Task: estimate the DFT-PBEsol result for Sr4PbTe4Se (Cm).
Answer: theoretical band-gap energy 1.88 eV

Q: What does GLLB-SC give for wurtzite AlN (P63mc)?
A: The theoretical band-gap energy is 6.54 eV.
As measured, it has a band gap of 6.02 eV.

Q: What does DFT (LDA) give for RbPtO6I (P312) (on the lattice of KPtO6I)?
A: The theoretical band-gap energy is 2.03 eV.

Q: What does PBE0-1/3+SOC give for lead tin telluride (Pb4SnTe5) (C2/m) (remark: doubtful: differences from other cells or methods may come from unequal k-meshes, smearings or other settings)?
A: The theoretical band-gap energy is 0.67 eV.
When Pb0.8Sn0.2Te (alloy, Fm-3m) is measured, the band gap is 0.21 eV (300 K, p-type, near-surface region, from extrapolation of capacitance curve, electrolyte capacitance-voltage).

Q: What does PBEsol+D3(BJ) give for GeSe2 (Fdd2)?
A: The theoretical band-gap energy is 1.36 eV.
Experimentally, GeSe2 (amorphous) has an optical gap of 2.2 eV (optical absorption).

Task: estimate the DFT-r2SCAN result for Mg2CuIn intermetallic (Cmmm).
Answer: theoretical band-gap energy 0.00 eV

Task: estimate the DFT-HSE06 result for r-BN (R3m) (at p = 4.5 GPa).
Answer: theoretical band-gap energy 5.17 eV
Experiment gives BN (3-layer polytype, R3m) at ambient pressure an optical gap of 5.95 eV (8 K, micro-photoluminescence).

Q: What does DFT (LDA) give for MgAl2S4 (R-3m)?
A: The theoretical band-gap energy is 1.78 eV.
Measurements on MgAl2S4 (Pnma) find a band gap of 4.14 eV (single crystal, 300 K, optical energy gap).

Q: What does HISS give for Sr4ZrPb3O12 (P-1) (-1.6% biaxial strain in the (010) plane)?
A: The theoretical band-gap energy is 2.92 eV.

Task: estimate the DFT-HSE06 result for Ge2Si (P-3m1) (+1.5% biaxial strain in the (0001) plane, other dimensions held).
Answer: theoretical band-gap energy 0.94 eV

Q: What does DFT-HSE06 give for TaRh (Pmma)?
A: The theoretical band-gap energy is 0.00 eV.
Experiment gives TaRh (phase not stated) a band gap of 0 eV (a metal, no gap).

Q: What does DFT-HSE06 give for BeGeN2 (I-42d) (+0.8% biaxial strain in the (001) plane)?
A: The theoretical band-gap energy is 4.47 eV.
In the lab, unstrained BeGeN2 (Pmc21) shows a band gap of 4.9 eV (powder, diffuse reflectance).

Task: estimate the DFT-HSE06 result for mercury cadmium sulfide (HgCd3S4) (R3m).
Answer: theoretical band-gap energy 1.48 eV

Task: estimate the DFT-PBEsol result for cadmium manganese telluride (Cd2Mn5Te7) (R3m) (remark: not the ground state).
Answer: theoretical band-gap energy 0.00 eV

Q: What does optB88-vdW give for zirconium niobium aluminum carbide (ZrNb3Al2C2) (P3m1)?
A: The theoretical band-gap energy is 0.00 eV.

Q: What does TPSSh give for LiH (R3m) (-3% biaxial strain in the (0001) plane)?
A: The theoretical band-gap energy is 4.32 eV.

Task: estimate the ωB97X result for lithium magnesium aluminum oxide (LiMgAlO3) (Imm2).
Answer: theoretical band-gap energy 12.57 eV

Task: estimate the HSE06+D3(BJ) result for Bi4SSeTe4 (Pm).
Answer: theoretical band-gap energy 1.15 eV

Task: estimate the rVV10 result for NbTe2 (P63/mmc).
Answer: theoretical band-gap energy 0.00 eV
Measurements on NbTe2 (C2/m) find a band gap of 0 eV (a metal, no gap).

Q: What does DFT-r2SCAN give for cadmium hafnium oxide (Cd2HfO4) (C2/m)?
A: The theoretical band-gap energy is 2.27 eV.

Q: What does MVS give for bismuth oxide (Bi2O3) (Fdd2)?
A: The theoretical band-gap energy is 2.10 eV.
In the lab, Bi2O3 (phase not stated) shows a band gap of 2.8 eV (n-type electrode).

Task: estimate the DFT-HSE06 result for scandium lanthanum bismuth oxide (Sc4La3BiO12) (P1).
Answer: theoretical band-gap energy 4.66 eV

Q: What does LAK give for Sc2HfCu intermetallic (P4/mmm)?
A: The theoretical band-gap energy is 0.00 eV.

Task: estimate the LDA (VWN)+SOC result for Cd2Ni3Si (R-3m) (on the lattice of Mg2Ni3Si).
Answer: theoretical band-gap energy 0.00 eV